Simulation summary

Compound; Symmetry; System; measured; Functional; Remark; Result
c-BN; -; +3.6% uniaxial strain along [001]; -; TM; -; "strain energy per atom 16.70 meV/atom; axial stress under uniaxial loading (tensile positive) 26.01 GPa"
Ti-Mo-Al compound Ti4MoAl3; #123; -; -; SevenNet-l3i5 (machine-learned potential); -; "elastic modulus C44 52.73 GPa; ν_VRH 0.424"
AlPSe4; #82; -; -; HSE06@PBE; -; calculated lowest direct band-gap energy E_dir 2.485 eV
Hf5ZrO6; P-6; -; -; PBEsol; -; K_0 224 GPa
titanium vanadium silicide Ti2VSi3; #38; at 8 GPa; -; HSE06; -; density of states within about 0.2 eV of the Fermi energy 0.309 states/eV per atom
magnesium mercury oxide Mg4HgO5; #12; -; -; SG4; -; average electron effective mass 0.28 m₀
Cu2HgSiSe2Te2; Fmm2; -; -; PET-OMAD-S (machine-learned potential); -; "VRH shear modulus G 20.44 GPa; aggregate Young's modulus Y (VRH) 54.92 GPa; ν_VRH 0.343; v_L (polycrystal) 3.643 km s⁻¹; polycrystalline transverse sound velocity 1.779 km s⁻¹; Debye temperature from elastic constants 204.3 K"
Cu4Zr2Se3S3; #8; -4.5% biaxial strain in the (001) plane; -; MN15; -; calculated bandgap energy 2.44 eV
magnesium vanadium chloride MgVCl6; #148; -; -; HSE06; -; magnetic moment per atom 0.12 Bohr magnetons per atom
SiC; #156; -1.5% biaxial strain in the (11-20) plane; unstrained SiC (3-layer polytype, F-43m): highest zone-centre phonon = 795 cm⁻¹ (Raman); HSEsol; without LO-TO splitting; highest Γ-point phonon frequency 998 cm^-1
RbClF2; #12; -; -; r²SCAN; -; average electron effective mass 1.59 m₀
Ca-La-Ru compound CaLa2Ru; #123; -; -; PBEsol; -; K_0 35 GPa
SrCaSF2; P4/mmm; 2 + 2 superlattice; -; r²SCAN+D4; -; average electron effective mass 0.71 m₀
nickel silicide NiSi2; #225; +0.75% biaxial strain in the (110) plane; -; MACE-MPA-0 (machine-learned potential); -; minimum optical phonon frequency ω_min at the Γ point (imaginary modes negative) 254.1 cm^-1
beryllium zinc sulfide BeZn2S3; #160; -; -; PBEsol; -; average electron effective mass 0.22 m₀
barium sulfide BaS3; #41; -; -; PBEsol+D3(BJ); -; ΔH_f -1.40 eV/atom
BaAu2SnO2Se2; C2; -; -; optB88-vdW; doubtful: it includes the strain energy of another functional's geometry; ΔH_f -1.02 eV/atom
copper silver oxide Cu5AgO2; #8; -; -; MACE-MPA-0 (machine-learned potential); -; K_0 95 GPa
NiCuGe; Amm2; -; -; SevenNet-l3i5 (machine-learned potential); -; "VRH shear modulus G 36.24 GPa; aggregate Young's modulus Y (VRH) 98.05 GPa; ν_VRH 0.353; v_L (polycrystal) 4.595 km s⁻¹; polycrystalline transverse sound velocity 2.192 km s⁻¹; Debye temperature from elastic constants 302.4 K"
KAg2InCl6; R-3; -; -; r²SCAN; -; total (electronic + ionic) dielectric constant 6.1
Sn2TeS6; P-31m; -; -; LDA; -; directionally averaged hole effective mass (harmonic mean) 0.562 m₀
GeZr3O8; I-42m; -; a = 5.005, c = 10.55 Å (neutron diffraction); r²SCAN; -; "density 5.968 g/cm^3; nearest-neighbor distance averaged over all atoms 1.944 Å; length of lattice vector a 5.015 Å; c-axis lattice parameter 10.49 Å; average distance from the Ge site to its 4 nearest neighbors 1.776 Å"
GaB2As3; Imm2; on the lattice of GaB2P3; -; MS-PBEl; -; calculated bandgap energy 0.34 eV
manganese cadmium germanide Mn2CdGe; #107; -; -; r²SCAN; doubtful: the cells may be in different spin or electronic states, so their differences needn't come from the stated change; ΔH_f 0.35 eV/atom
beta-V2O5; -; +2.4% uniaxial strain along [100]; unstrained V2O5 (Pmmn): band gap = 2.1 eV; LDA; -; calculated bandgap energy 1.28 eV
rhombohedral beta-CuCNS; -; +1% uniaxial strain along [11-20]; -; optPBE-vdW; -; "strain energy per atom 0.141 meV/atom; axial stress under uniaxial loading (tensile positive) 0.318 GPa"
ScSb2Se2S2Br; C2/m; -; -; r²SCAN+D3(BJ); -; minimum optical phonon frequency ω_min at the Γ point (imaginary modes negative) 43.27 cm^-1
calcium molybdenum oxide CaMo2O5; #11; +1.5% biaxial strain in the (100) plane; -; PET-MAD-S 1.6 (machine-learned potential); -; minimum optical phonon frequency ω_min at the Γ point (imaginary modes negative) 94.74 cm^-1
Au2Ag2SnSb; I4mm; -; -; SOGGA11; -; mean atomic volume 20.9 Å^3/atom
silver platinum arsenide AgPtAs; #216; -; -; N12; without LO-TO splitting; highest Γ-point phonon frequency 169 cm^-1
vanadium sulfide V3S2; #139; at 6 GPa; -; HSE06+D3(BJ); -; calculated bandgap energy 0.00 eV
KSbTe2; #166; -; -; PBEsol; doubtful; directionally averaged hole effective mass (harmonic mean) 1.051 m₀